Pt7PdGeSi7 in Pm, +3% biaxial strain in the (001) plane, other dimensions held
functional: PBEsol
mean distance to the nearest neighbour: 2.443 Å
shortest distance from Si to its first shell of neighbours: 2.418 Å
longest distance from Si to its first shell of neighbours: 3.014 Å

Pb3Sn2S2Se3 in R-3m, +3% biaxial strain in the (10-10) plane, other dimensions held
functional: PBE
energy relative to the unstrained cell: 16.57 meV/atom
mean in-plane stress, positive in tension: 2.986 GPa

Al₃PAs₂ in Imm2, orthorhombic, -0.5% uniaxial strain along [010]
functional: PBEsol
theoretical band gap: 1.3 eV

HfNbO₄ in Pc, monoclinic
functional: PBE
density: 8.410 g/cm³
mean distance to the nearest neighbour: 2.068 Å
lattice constant a: 5.021 Å
lattice constant b: 5.215 Å
lattice constant c: 5.059 Å
β of the conventional cell: 90.48 °

SrBaZr₂O₆ in P4/mmm, tetragonal
functional: PBEsol
remark: doubtful
hole mass (harmonic mean over directions): 1.197 m_e

Fe₂Co₃Pt₃ in Pmmm, orthorhombic, on the lattice of Fe2Co3Au3
functional: PBE
net magnetic moment: 1.6 μB/atom

K₂SnBr₆ in P2₁/c, monoclinic
functional: r2SCAN
volume: 34 Å³/atom

NbZr₃Si₄ in Pmmm, orthorhombic, on the lattice of NbTi3Si4
functional: PBE
density of states within about 0.2 eV of the Fermi level: 0.480 states/eV per atom

Ni₈GeSi₇ in Cm, monoclinic, -1.5% biaxial strain in the (001) plane
functional: PBEsol
longest distance from Ni to its first shell of neighbours: 2.752 Å
strain normal to the (001) plane: 1.319 %

ScAlN₂ in P3m1, trigonal
functional: PBE
hole mass (harmonic mean over directions): 4.657 m_e

MnFePdNi5 in Immm
functional: PBEsol
net magnetic moment: 1.2 μB/atom

demicheleite-(Cl) (BiSCl)
functional: PBE0@PBE
theoretical band gap: 3.1 eV
observed: band gap = 1.9 eV (powder)

RuCo in Pm, monoclinic, +1.5% biaxial strain in the (001) plane
functional: PBEsol
longest distance from Ru to its first shell of neighbours: 2.651 Å
strain normal to the (001) plane: -0.729 %

Ti3Sb in Pm-3n, -2.4% uniaxial strain along [001]
functional: PBE
volume: 18 Å³/atom
observed: unstrained Ti3Sb (Pm-3n): volume = 17.76 Å³/atom (diffraction)

SiCN₂H₅BrCl₂ in Pmm2, orthorhombic, at 2 GPa
functional: rev-vdW-DF2
theoretical smallest direct gap: 0.892 eV

TaNb₂C₃ in Cmmm, orthorhombic
functional: MACE-MPA-0 (machine-learned potential)
remark: without LO-TO splitting
highest zone-center phonon frequency: 604 cm-1

CdNi2Br6, sheet, +2% uniaxial strain in its plane, at right angles to a shortest lattice vector, other dimensions held
functional: MACE-MPA-0 (machine-learned potential)
energy relative to the unstrained cell: 1.828 meV/atom
uniaxial stress, positive in tension: 0.676 N/m

HfZrS₄, nanosheet, +2% biaxial strain in its plane
functional: LDA
theoretical band gap: 1.2 eV

Ge₂SiN₄ in P2₁/m, monoclinic
functional: PBE0
theoretical smallest direct gap: 4.873 eV

LaSi2 in P6/mmm, on the lattice of LaGa2
functional: PBEsol
density of states within about 0.2 eV of the Fermi level: 0.732 states/eV per atom
mean Fermi velocity: 5.750 10⁵ m/s

LaLuAl2O6 in P4/mmm
functional: LAK
remark: doubtful
hole mass (harmonic mean over directions): 0.886 m_e

RhCo₃ in Cmmm, orthorhombic
functional: MACE-MPA-0 (machine-learned potential)
volume: 12 Å³/atom

Sc₆GaN₇ in R-3m, rhombohedral
functional: r2SCAN
remark: doubtful: it includes the strain energy of another functional's geometry
formation energy: -1.9 eV/atom

Ti₂Al₃C₄ in P6₃/mmc, hexagonal, +1% biaxial strain in the (11-20) plane
functional: PBE
lattice constant a: 3.275 Å
lattice constant c: 21.55 Å
density: 3.758 g/cm³
mean distance to the nearest neighbour: 2.051 Å
shortest distance from Al to its first shell of neighbours: 1.883 Å
longest distance from Al to its first shell of neighbours: 2.070 Å